Compound & Symmetry & System & measured & Functional & Atomic volume [Å³ per atom] \\
\hline
PtPbPO6 & No. 149 & - & - & DFT-PBEsol & 12.5 \\
InZrAg & No. 194 & - & - & DFT-PBEsol & 19.8 \\
ordered Hg0.4Zn0.6S0.4Te0.6 & No. 44 & - & - & BEEF-vdW & 28.9 \\
rock-salt strontium sulfide & No. 225 & - & volume 27.27 Å³/atom (diffraction) & DFT-r2SCAN & 27.6 \\
La2CN2O2 & No. 164 & - & - & PET-MAD-S 1.6 (machine-learned potential) & 16.6 \\
YO2 & C2/m & - & YO2 (P21/c): volume 17.16 Å³/atom (diffraction) & DFT-r2SCAN & 12.9 \\
BaCuGe & No. 187 & - & - & PET-OMat-S (machine-learned potential) & 26.6 \\
bismuth arsenate & No. 88 & biaxial ε∥ = -1.5%, (110) plane & unstrained BiAsO4 (I41/a): volume 12.58 Å³/atom (diffraction) & DFT-r2SCAN & 12.5 \\